scandium hafnium nitride (ScHf₅N₅) (space group P1̄, #2), selenium-on-nitrogen substitution (SeN) (site 1 of 3), 1 out of 15 by hybrid DFT (HSE06) -> density of states within about 0.4 eV of the Fermi energy 0.271 states/eV per atom
Mn₂GeSe₄(101) surface (space group I4̄2m, #121), t_film = 5.1 Å by DFT (r2SCAN) (remark: not the ground state) -> electron affinity 4.5 eV
magnesium cadmium mercury telluride (Mg₂CdHg₄Te₇) (space group Cm, #8), neutral tellurium vacancy (VTe) (site 7 of 7), 42 atoms per supercell by DFT (r2SCAN) -> average outward relaxation of the first-neighbor shell around the defect -0.367 Å, maximum host-atom displacement 1.085 Å
Ga₅AlPSb₅ (space group P1, #1), neutral antisite aluminum on the antimony sublattice (AlSb) (site 3 of 5), supercell size: 24 atoms, reference: pure elements by hybrid DFT (HSE06) (remark: doubtful: it includes the strain energy of another functional's geometry) -> defect formation enthalpy ΔHf 2.1 eV
NbFeNi2 (space group I4/mmm), (100) surface, 5.4 Å film by DFT-PBEsol -> net spin moment 0.6 μ_B/atom
Ti₂VSi₂Ge(010) surface (space group Cmmm, #65), t_film = 10.7 Å by vdW-DF-cx -> density of states within about 0.2 eV of the Fermi energy 0.647 states/eV per atom
barium ruthenium oxide (BaRu₂O₆) (space group P3̄1m, #162), (112̄0) face, t_film = 5.3 Å by hybrid DFT (HSE06) (remark: doubtful: this k-mesh is coarse for a metal) -> ionization potential 5.8 eV
calcium gallium oxide (CaGa₄O₇) (space group C2/c, #15), phosphorus-on-oxygen substitution (PO) (site 1 of 4), 1 out of 14 by DFT (r2SCAN) -> substitution energy 5.7 eV
barium zirconium oxide (BaZrO₃) (space group R3̄c, #167), (101̄0) face, t_film = 3.4 Å by hybrid DFT (HSE06) -> computed minimum direct band gap 4.955 eV; vs measured: bulk BaZrO3 (cubic perovskite, Pm-3m): smallest direct gap = 4.86 eV (UV-visible transmittance)
iron aluminum silicide (Fe₆AlSi₅) (space group Immm, #71), (001) face, t_film = 17.5 Å by DFT (LDA) -> computed Eg 0.0 eV
Al₄NP₃(112̄0) surface (space group R3m, #160), t_film = 5.5 Å by HISS -> ionization potential 6.2 eV
Hg₃Zn₅S₅Se₃ (space group P3m1, #156), bromine-on-selenium substitution (BrSe) (next to 4 Hg), 1 out of 9 by r2SCAN+D3(BJ) -> substitution energy 0.1 eV
rubidium aluminum fluoride (Rb₃AlF₆) (space group I4/m, #87), neutral copper interstitial (Cuᵢ), 30 atoms per supercell by DFT (LDA) (remark: doubtful: the moment doesn't fit the electron count, so bands are partly filled on this k-mesh) -> M_tot per cell 0.778 μB, maximum local spin moment 0.519 μB
Fe₄RuCoAl₆ intermetallic (space group Cmmm, #65) by DFT (r2SCAN) -> net spin moment 0.3 μ_B/atom
SnGe₅Si₈ (space group Cm, #8), neutral germanium vacancy (VGe) (next to 1 Ge, 1 Si and 2 Sn), supercell size: 42 atoms, reference: pure elements by DFT (r2SCAN) -> defect formation enthalpy ΔHf 1.9 eV
La₂S₂Po (space group P3̄m1, #164), antimony-on-polonium substitution (SbPo), 1 out of 6 by DFT-PBEsol (remark: doubtful) -> M_tot per cell 0.433 μB, maximum local spin moment 0.087 μB
Mg2Zn3SSe4 (space group P1) by hybrid DFT (HSE06) -> computed Eg 3.1 eV
SrNiF4 (space group Cmc21), (010) surface, 14.3 Å film by HISS (remark: not the ground state) -> maximum local spin moment 1.814 μB
ScRu₂Ga₂ intermetallic (space group P4/mbm, #127), (100) face, t_film = 7.0 Å by DFT (r2SCAN) -> density of states within about 0.2 eV of the Fermi energy 0.576 states/eV per atom
Ni₃In intermetallic (space group Pm3̄m, #221), calcium-on-nickel substitution (CaNi), 1 out of 24 by DFT-PBEsol -> density of states within about 0.4 eV of the Fermi energy 1.215 states/eV per atom, spin polarization near the Fermi level -15.21 %, M_tot per cell 2.844 μB, maximum local spin moment 0.264 μB
Ti₂Si₅C₇ (space group R3m, #160) by PET-OMat-S (machine-learned potential) -> modulus of rigidity (Hill average) 99.06 GPa, isotropic Young's modulus in the Voigt–Reuss–Hill (VRH) scheme 252.3 GPa, elastic tensor component C11 376.9 GPa, elastic tensor component C12 103.0 GPa, elastic tensor component C13 77.29 GPa, elastic tensor component C33 402.0 GPa
LuVO₃ perovskite(100) surface, t_film = 8.3 Å by DFT (r2SCAN) -> E_surf 1.6 J/m2
KIO₃ (space group Pmn2₁, #31) by hybrid DFT (HSE06) -> computed Eg 3.5 eV; vs measured: KIO3 (P1): optical gap = 4.02 eV (single crystal, 298 K, optical absorption edge)
TaNb₂ intermetallic (space group I4/mmm, #139), (001) face, t_film = 9.8 Å by hybrid DFT (HSE06) (remark: doubtful: it includes the strain energy of another functional's geometry) -> E_surf 2.4 J/m2
V4Cr2Mn3 (space group P-3m1), (10-11) surface, 12.6 Å film by DFT (r2SCAN) -> density of states within about 0.2 eV of the Fermi energy 0.736 states/eV per atom
scheelite-type EuMoO₄(001) surface, t_film = 5.8 Å by DFT-PBEsol -> ionization potential 3.7 eV
Pt3Sn2 (space group Cmcm) by r2SCAN+SOC -> density of states within about 0.4 eV of the Fermi energy 0.384 states/eV per atom
InGa₄P₄As (space group Cm, #8) by DFT-PBEsol -> aggregate compressional wave velocity VP 5.504 km/s, vt (polycrystal) 3.163 km/s, Debye temperature (elastic) 375.8 K
PtPd₅ intermetallic (space group P6̄m2, #187), (112̄0) face, t_film = 6.8 Å by DFT (r2SCAN) -> WF 4.8 eV
wolframite-type ScNbO₄, tellurium-on-niobium substitution (TeNb), 1 out of 4 by DD-r2SCANH (remark: doubtful: a hybrid seldom loses a moment, so this one has probably kept a false state from its start) -> computed largest gap near EF 3.534 eV, computed energy of the lowest unoccupied state relative to the highest occupied state 0.000 eV, M_tot per cell 0.000 μB, maximum local spin moment 0.000 μB; vs measured: undoped ScNbO4 (monoclinic wolframite-type, P2/c): band gap = 4.8 eV (powder, UV-vis diffuse reflectance)
TiMnGa₄ intermetallic (space group P4/mmm, #123), vanadium-on-titanium substitution, 1 out of 4 by vdW-DF-C09 (remark: doubtful: the result may owe much to the strain of another method's geometry) -> density of states within about 0.4 eV of the Fermi energy 0.392 states/eV per atom
strontium niobium oxide (Sr₂Nb₂O₇) (space group C2/m, #12) by DFT-PBEsol (remark: doubtful) -> electron band mass 2.00 m₀